Calculations on P-doped ZnTe (10^17.75 cm⁻³) grown at 1000 °C with an anion share of 0.2 with our DFT code (r²SCAN) yield a log₁₀ of the valence-band hole concentration in cm⁻³ of 18.14, a log10 of the compensating charge concentration in cm⁻³ of 12.96, a decimal logarithm of the solubility in atoms per cubic centimetre of 20.45 and a supersaturation (μ − μ_sat) of -1.28 eV.

With our DFT code (PBEsol), we obtain for Ru: the Ru(0001) surface with 4 Cl added, structure 53188f an energy relative to the starting structure of -3.17 eV.

Calculations on Pd(100) strained by +2% and exposed to Ag at a flux of 100 ML/s at 405 K with VASP (PBE) yield a step-down diffusion barrier of 0.491 eV, a log₁₀(N_isl/cm⁻²) of 12.86, a proportion of seed left uncovered after 1 monolayers of 15.3 % and a proportion of atoms substituted into the seed layer by exchange of 0.0 %.

Calculations on the (01-11) surface of CaAl2Si2 (P-3m1) with r²SCAN+rVV10 yield an E_surf of 0.82 J m-2.

Calculations on Pt2SnSb (P-6m2) with GGA-PBEsol yield a calculated density of 12.92 g/cm³ and a DOS at the Fermi level of 0.36 per eV per atom.

Calculations on BaGe (Cmcm) with r²SCAN+rVV10 yield an average volume per atom of 32.4 Å³ per atom. As measured, it has a volume of 32.45 Å³/atom (diffraction).

With r²SCAN+rVV10, we obtain for BiHgO₂Cl (R3̄m) an average volume per atom of 20.3 Å³ per atom.

Calculations on calcite lutetium borate with r²SCAN yield a formation enthalpy of -3.31 eV atom⁻¹.

Calculations on hexagonal pentavanadium trisilicide with r²SCAN yield a formation enthalpy of -0.58 eV atom⁻¹. In the lab, V5Si3 (I4/mcm) shows a formation enthalpy of -472 kJ/mol, or -0.612 eV per atom (give or take 0.021).

Calculations on NiRhIr₂ (P4mm) with r²SCAN yield a maximum local magnetic moment of 0.53 μ_B, a magnetization of 0.14 T, an absolute value of the spin polarization at E_F of 26 % and a lowest energy among non-FM spin configurations, referenced to FM of 7.7 meV per magnetic atom.

With ΔSCF r²SCAN with Berry-phase dipoles, we obtain for the OV⁰ defect in cubic SiC at a strain of (+0.2, +0.2, −1)% a linear Stark dipole along the z axis of -0.611 D.

With r²SCAN+rVV10, we obtain for the Pb₃Sn (111) surface (Pm3̄m) a workfunction of 4.04 eV.

With r²SCAN, we obtain for vaterite-type yttrium borate (C2/c) an average volume per atom of 10.9 Å³ per atom. Measurements on YBO3 (Cmcm) find a volume of 10.89 Å³/atom (diffraction).

With r²SCAN+rVV10, we obtain for RaWOS₃ (P1) an average volume per atom of 26.4 Å³ per atom.

Calculations on EuSn2P2 (P-3m1) with r²SCAN yield a formation enthalpy of -0.60 eV atom⁻¹.

Calculations on Li₄(SO₄)S (C2) with r²SCAN yield a calculated E_gap of 4.71 eV.

With the Bethe-Salpeter equation (on r²SCAN's bands), we obtain for Sb₂Te₅O₁₆F₈ (P1̄) a BSE-calculated electron–hole binding energy of the lowest-lying spin-singlet exciton of 0.587 eV.

Calculations on rutile chromium dioxide with r²SCAN yield a calculated density of 4.94 g/cm³, a signed distance to the hull of all other phases (positive above) of -26 meV atom⁻¹, a cohesive energy of 5.24 eV atom⁻¹ and a DOS at the Fermi level of 0.14 per eV per atom. As measured, it has a density of 4.9 g/cm³ and a cohesive energy of 5.16 eV per atom.

Calculations on Y3InN (Pm-3m) with GGA-PBE yield a formation enthalpy of -1.03 eV atom⁻¹.

Calculations on titanium tritelluride (TiTe₃) (P2₁/m) with rev-vdW-DF2 yield an average volume per atom of 26.9 Å³ per atom.

Calculations on NbC on GaN with an interlayer of ten aluminum nitride planes followed by two gallium nitride planes (strain −2.4%, indium in plane no. 3 of the channel) with our DFT code (PBE) (remark: planes in order from the GaN) yield a n_s of 16.7 10¹²/cm², a mean value of the barrier height of 2.16 eV, a smallest out-of-plane buckling of a nitride atomic layer of 0.61 Å, a 2DEG depth z_2DEG of 6.00 Å and a subband spacing of 1.15 eV.

With HSE, we obtain for lanthanum oxytelluride (La₂O₂Te) (I4/mmm) a calculated min. direct gap of 3.05 eV.

With GGA-PBE, we obtain for θ-copper dialuminide (I4/mcm) a calculated density of 4.36 g/cm³, a signed distance to the hull of all other phases (positive above) of 23 meV atom⁻¹, a cohesive energy of 3.63 eV atom⁻¹ and a DOS at the Fermi level of 0.35 per eV per atom. Experiment gives it a density of 4.357 g/cm³ (C16).

With our DFT code (r²SCAN), we obtain for GaAs grown in a hydrogen ambient (10^0 bar, 600 °C, anion share 0.5) with Be at a doping level of 10^18.5 cm⁻³ a log₁₀ of the valence-band hole concentration in cm⁻³ of 18.50, a decimal logarithm of the solubility in atoms per cubic centimetre of 20.37 and a supersaturation (μ − μ_sat) of -0.721 eV.